| Formula | Space group | System | Functional | Remark | Work function [eV] | experiment |
|---|---|---|---|---|---|---|
| V4Cr5 | I4/mmm | (110) surface, 12.2 Å film | HISS | - | 4.94 | - |
| CaPt2Ga2 | I4/mmm | (100) surface, 6.1 Å film | r²SCAN+rVV10 | - | 3.94 | - |
| YB₂C | Pbam | (010) face, 10.2 Å thick film | PBEsol | - | 3.34 | - |
| La₂Pd₂Cu | Immm | (100) face, 6.8 Å thick film | HSE06 | - | 2.99 | - |
| Hf₃CoGe₂ | Pnma | (001) face, 15.4 Å thick film | r²SCAN+rVV10 | - | 4.32 | - |
| MgLa₂Zn | P4/mmm | (110) face, 8.0 Å thick film | vdW-DF-cx | - | 2.47 | - |
| PtGaAl₄ | I4₁/amd | (110) face, 8.4 Å thick film | TASK | - | 4.43 | - |
| GdLa₂O₃ | P3̄m1 | (101̄0) face, 12.2 Å thick film | r²SCAN | - | 3.06 | - |
| CaRuSn | P4/nmm | (100) face, 6.8 Å thick film | PBEsol | - | 3.59 | - |
| Au₆Cu₅In | - | film with its surfaces parallel to the (001) planes, roughly 13 Å in thickness, corresponding to a {110} face of the cubic parent | N12 | - | 4.62 | - |
| gamma-nickel | - | (110) face, 7.3 Å thick film | r²SCAN | - | 4.17 | work function = 5.04 eV (fcc, single crystal, (110) face, photoemission) |
| iridium monosilicide (IrSi) | P2₁/c | (010) face, 20.5 Å thick film | BEEF-vdW | - | 4.94 | IrSi (Pnma): work function = 5.08 eV (photoemission in UHV) |
| YAgAl | P6̄m2 | (112̄0) face, 11.4 Å thick film | r²SCAN | doubtful: the cells may differ in a second way, such as a distortion that only some of them made, so their differences needn't come from the stated change | 3.84 | - |
| Ag2Sn | I4/mmm | (100) surface, 9.1 Å film | HISS+SOC | - | 4.19 | - |
| Hf₃Ti₂In | Cmmm | (010) face, 19.8 Å thick film | r²SCAN+SOC | - | 4.02 | - |
| Ti2NiZn5 | I4/mmm | (100) surface, 3.8 Å film | HSE06 | doubtful | 3.88 | - |
| Sn₃Sb₂As | I4/mmm | (100) face, 8.5 Å thick film | HSE06 | - | 4.92 | - |
| MgCuSb | P6₃mc | (101̄0) face, 11.2 Å thick film | HSE06 | - | 4.47 | - |
| Ni₆In₂C | Fm3̄m | (111) face, 17.3 Å thick film | HISS | - | 4.91 | - |
| Ta₂Ge | I4/mcm | (101) face, 10.0 Å thick film | r²SCAN | - | 4.03 | - |
| ZrIrGa2 | Cmcm | (110) surface, 7.7 Å film | HSE06 | - | 3.48 | - |
| V₂GaC | R3̄m | (112̄0) face, 8.7 Å thick film | PBEsol | - | 3.96 | - |
| BaSr₂Zn | P4mm | (110) face, 11.4 Å thick film | HSE06 | - | 2.58 | - |
| Ca₃Mg₂In₃ | Immm | (100) face, 11.7 Å thick film | mBEEF | - | 3.63 | - |